compound & space group & system & expt. & theory & average volume per atom [Å^3/atom] \\
\hline
orthorhombic ordered In₀.₅Al₀.₅Sb & Pmc2₁ & - & - & PET-OMat-S (machine-learned potential) & 33.2 \\
cubic cesium iodide & - & - & volume 47.62 Å³/atom (diffraction) & MS2 & 49.1 \\
hexagonal barium strontium tantalum oxide (Ba₃SrTa₂O₉) & P6₃/mmc & -1.6% biaxial strain in the (10-10) plane & unstrained Ba3SrTa2O9 (P63/mmc): volume 16.34 Å³/atom (diffraction) & GGA-PBEsol & 16.1 \\
FeNi & Pm-3m & - & FeNi (P4/mmm): volume 11.49 Å³/atom (diffraction) & PW91 & 11.7 \\
Ta2WSi6 & C222 & - & - & GGA-PBE & 14.2 \\
monoclinic potassium hexabromostannate & P2₁/c & -1% biaxial strain in the (001) plane & - & GGA-PBEsol & 32.3 \\
tetragonal cadmium palladium oxide (CdPdO₂) & P4/mmm & - & - & GGA-PBE & 13.0 \\
fcc cobalt & - & - & volume 11.13 Å³/atom (diffraction) & r²SCAN & 10.9 \\
CoCuAl2 & P4/mmm & at 10 GPa & - & EAM (force field) & 12.4 \\
V3MoO6 & R3 & - & - & GGA-PBEsol & 9.7 \\
trigonal AlB₂As₂P & P3m1 & - & - & GGA-PBEsol & 15.6 \\
rhombohedral Zn₅Mg₂STe₆ & R3m & - & - & GGA-PBE & 29.5 \\
hexagonal nickel indium aluminum oxide (Ni₂InAlO₅) & P6₃/mmc & - & - & PBE+U & 11.5 \\
BaNi2Al2O7 & P-1 & - & - & PBE+U & 14.6 \\
Li6NBr3 & Fm-3m & - & volume 17.59 Å³/atom (diffraction) & GGA-PBE & 18.3 \\
MgZnO2 & R-3m & -0.75% biaxial strain in the (0001) plane & - & GGA-PBE & 9.8 \\
α-silicon nitride & - & - & volume 10.49 Å³/atom (diffraction) & PW91 & 10.8 \\
orthorhombic zinc germanium arsenide & Pna2₁ & - & ZnGeAs2 (I-42d): volume 22.40 Å³/atom (diffraction) & PET-OMat-S+D3(BJ) (machine-learned potential) & 22.6 \\
tetragonal ordered Sc₀.₅In₀.₅N & I4₁/amd & at 5 GPa & - & SevenNet-0+D3(BJ) (machine-learned potential) & 11.7 \\
Pb3ZrTi2O9 & P4mm & +0.75% biaxial strain in the (001) plane & - & SevenNet-l3i5 (machine-learned potential) & 14.4 \\
ZrTiGe4O12 & C2 & - & - & GGA-PBE & 14.1 \\
orthorhombic ordered RbTa₀.₅Nb₀.₅O₃ & Pmm2 & - & - & r²SCAN & 13.5 \\
rutile-type ruthenium dioxide & - & - & volume 10.45 Å³/atom (diffraction) & r²SCAN & 10.4 \\
BaCd2P2 & P-3m1 & +1% biaxial strain in the (11-20) plane & - & GGA-PBE & 26.5 \\